DFT results

## Bi2Sr2O5 in Pnma
r2SCAN results
formation enthalpy: -2.1 eV/atom

## InGeSe3 in R-3
r2SCAN+rVV10 results
formation enthalpy: -0.5 eV/atom

## tetragonal V5Si3
r2SCAN results
formation enthalpy: -0.6 eV/atom
experiment: formation enthalpy = -462.6 kJ/mol (tetragonal)

## Ag9Ba in P-31m
r2SCAN results
formation enthalpy: 0.0 eV/atom

## Sn2BNSe2 in P21
r2SCAN+rVV10 results
formation enthalpy: -0.8 eV/atom

## Ga3Rh in Cmcm
r2SCAN results
formation enthalpy: -0.4 eV/atom
experiment: Ga3Rh (P42/mnm): formation enthalpy = -179.6 kJ/mol, or -0.4654 eV/atom (powder, high-temperature direct synthesis calorimetry)

## Dy2Al2TeSe5 in Amm2
r2SCAN+D4 results
formation enthalpy: -1.4 eV/atom

## In5AgS8 in F-43m
r2SCAN results
formation enthalpy: -0.7 eV/atom

## NdCsSb4O12 in P-31m
r2SCAN results
formation enthalpy: -2.0 eV/atom

## Nb8TiZr7O24N8 in P1
HSE06 results
formation enthalpy: -2.7 eV/atom

## half-Heusler SnPtZr
r2SCAN results
formation enthalpy: -1.2 eV/atom

## Ta2VSi6 in C222
revTPSS results
formation enthalpy: -0.6 eV/atom

## SnGa5KP6 in P3m1
HSE06 results
formation enthalpy: -0.5 eV/atom

## ordered In0.75Al1.25O3 in Ia-3d
r2SCAN results
formation enthalpy: -2.7 eV/atom

## Ir4In3Sb3Te6 in R3
r2SCAN results
formation enthalpy: -0.4 eV/atom

## VTiO2 in Pbcm
r2SCAN+U results
formation enthalpy: -2.3 eV/atom

## Au2RbPO4 in I-42d
r2SCAN results
formation enthalpy: -1.4 eV/atom

## AgMg2InTe4 in I-42m
r2SCAN+rVV10 results
formation enthalpy: -0.7 eV/atom

## AlCuSr2O5 in Ima2
r2SCAN results
formation enthalpy: -2.5 eV/atom

## ScZrN2 in R-3m
r2SCAN+rVV10 results
formation enthalpy: -2.2 eV/atom

## BiLuCl6 in C2
PBEsol results
formation enthalpy: -1.7 eV/atom

## In3S4 in Fd-3m
r2SCAN+rVV10 results
formation enthalpy: -0.7 eV/atom

## FeAsO4 in Cmmm
r2SCAN+U results
formation enthalpy: -1.5 eV/atom
experiment: FeAsO4 (P21/c): formation enthalpy = -899 kJ/mol (298.15 K, calorimetry)

## SiS2 in I4122
HSE06 results
formation enthalpy: -0.7 eV/atom
experiment: SiS2 (Ibam): formation enthalpy = -250 kJ/mol (298 K, thermochemical tables)